{"compound": "Ga4CdS7", "space_group": "C2/c", "method": "PBEsol", "E_f [eV/atom]": -0.6}
{"compound": "TaCl3Br", "space_group": "C2/m", "method": "rVV10", "remark": "without LO-TO splitting", "top zone-centre optical mode [1/cm]": 351}
{"compound": "D019 GaFe3", "space_group": "P6_3/mmc", "system": "parallel (FM) spin order", "method": "HSE06", "density of states N(E) averaged over approximately EF ± 0.2 eV [states/eV per atom]": 0.367, "spin polarization P close to the Fermi level [%]": -42.70, "largest local spin magnetic moment μ_spin [μ_B]": 2.853, "experiment": "GaFe3 (Fm-3m): ordered moment 1.7 μB (for Fe)"}
{"compound": "Bi3KCs", "space_group": "Fmmm", "method": "r2SCAN", "a [Å]": 9.114, "b-axis lattice constant [Å]": 11.35, "unit-cell parameter c [Å]": 17.85, "ρ_calc [g/cm³]": 5.749, "mean NN distance [Å]": 3.330}
{"compound": "Sn2TiY3N2", "space_group": "P3m1", "method": "PET-OMat-S (machine-learned potential)", "bulk modulus [GPa]": 96}
{"compound": "Cd2Li2PSb", "space_group": "R3m", "method": "PET-OMat-S (machine-learned potential)", "cell volume per atom [Å³ per atom]": 22}
{"compound": "LaIrIn2", "space_group": "Cmcm", "method": "r2SCAN", "E_f [eV/atom]": -0.6}
{"compound": "Au9CuAg2", "space_group": "Cmmm", "system": "at 8 GPa", "method": "PET-OMat-S (machine-learned potential)", "cell volume per atom [Å³ per atom]": 16}
{"compound": "HfAl2MgO6", "space_group": "P-3m1", "method": "B3PW91", "strong-absorption onset (α = 10 μm⁻¹) [eV]": 6.898, "reflectance R at λ = 589 nm [%]": 7.753, "RI at 589 nm": 1.772, "Im(ñ) at 589 nm": 0.000, "RI at 193 nm": 1.989, "Im(ñ) at 193 nm": 0.124}
{"compound": "Pt3NiO8", "space_group": "P-3m1", "system": "+1.5% isotropic strain within the (0001) plane", "method": "r²SCAN+rVV10", "cell volume per atom [Å³ per atom]": 11}
{"compound": "RuN3O3I", "space_group": "P63mc", "method": "LAK", "calculated bandgap [eV]": 1.2}
{"compound": "C6H5I2N", "space_group": "P212121", "system": "+2% biaxial strain in the (010) plane", "method": "HSE06+D3(BJ)", "calculated bandgap [eV]": 3.8}
{"compound": "AlCu2Pt3", "space_group": "Cmmm", "method": "r2SCAN", "frequency of the lowest Γ-point optical mode (negative values denote imaginary frequencies) [1/cm]": 74.32}
{"compound": "RuEuAs", "space_group": "P4/nmm", "method": "optB88-vdW+U", "net spin moment [μB per atom]": 2.5}
{"compound": "ZnPb2SeTe2", "space_group": "I4/mmm", "method": "PET-OMat-S (machine-learned potential)", "remark": "without LO-TO splitting", "top zone-centre optical mode [1/cm]": 210}
{"compound": "Y3Pt2Ni3", "space_group": "P-62m", "method": "SevenNet-0 (machine-learned potential)", "Voigt–Reuss–Hill shear modulus [GPa]": 29.40, "polycrystalline Young's modulus (Hill) [GPa]": 81.58, "elastic stiffness c11 [GPa]": 156.5, "elastic stiffness c12 [GPa]": 117.5, "elastic stiffness c13 [GPa]": 93.04, "elastic stiffness c33 [GPa]": 167.2}
{"compound": "K2SnSeTe", "space_group": "P21/m", "method": "BLYP", "remark": "doubtful: it includes the strain energy of another functional's geometry", "E_f [eV/atom]": -1.0}
{"compound": "CoGaF6", "space_group": "R-3", "method": "HSE06", "largest local spin magnetic moment μ_spin [μ_B]": 3.343}
{"compound": "δ-Ni2Al3", "system": "[1-100]–[11-20] shear strain: +3%", "method": "PBEsol", "density of states N(E) averaged over approximately EF ± 0.2 eV [states/eV per atom]": 0.265, "E_strain [meV per atom]": 3.122, "shear stress [GPa]": 2.499}
{"compound": "In2RuAlO6", "space_group": "R-3", "system": "on the lattice of Bi2RuAlO6", "method": "WC", "net spin moment [μB per atom]": 0.1}
{"compound": "Co4FeCr3", "space_group": "P2/m", "method": "PBEsol", "cell volume per atom [Å³ per atom]": 10}
{"compound": "Zn6SSeTe4", "space_group": "Cm", "method": "r2SCAN", "calculated direct gap Eg,dir [eV]": 1.678}
{"compound": "RuBiO3", "space_group": "Pm-3m", "method": "PBEsol", "E_f [eV/atom]": -0.8}
{"compound": "CaLaAuCu", "space_group": "F-43m", "method": "PBEsol", "remark": "without LO-TO splitting", "top zone-centre optical mode [1/cm]": 177}
{"compound": "Ru5Al2In", "space_group": "Cmmm", "method": "r2SCAN", "net spin moment [μB per atom]": 0.3}
{"compound": "MoTi2HfC2N2", "space_group": "P1", "method": "r2SCAN", "ρ_calc [g/cm³]": 8.342, "mean NN distance [Å]": 2.130, "a [Å]": 5.381, "b-axis lattice constant [Å]": 5.391, "unit-cell parameter c [Å]": 6.171}
{"compound": "SnCdO2", "space_group": "Pmm2", "system": "at 8 GPa", "method": "rVV10", "electron effective mass m* [mₑ]": 0.29}
{"compound": "In6Sr4O12S", "space_group": "I-43m", "method": "PBEsol", "E_f [eV/atom]": -1.9}
{"compound": "C4H8N3O4P", "space_group": "P1", "system": "at 4.5 GPa", "method": "LDA", "calculated bandgap [eV]": 3.2}
{"compound": "BaRbAs", "space_group": "P-62m", "method": "PBEsol", "remark": "without LO-TO splitting", "top zone-centre optical mode [1/cm]": 152}
{"compound": "Ag4HF3", "space_group": "Pm-3m", "method": "WC", "electron effective mass m* [mₑ]": 0.41}
{"compound": "Rh6Nb7", "space_group": "R-3m", "method": "SevenNet-0 (machine-learned potential)", "cell volume per atom [Å³ per atom]": 16}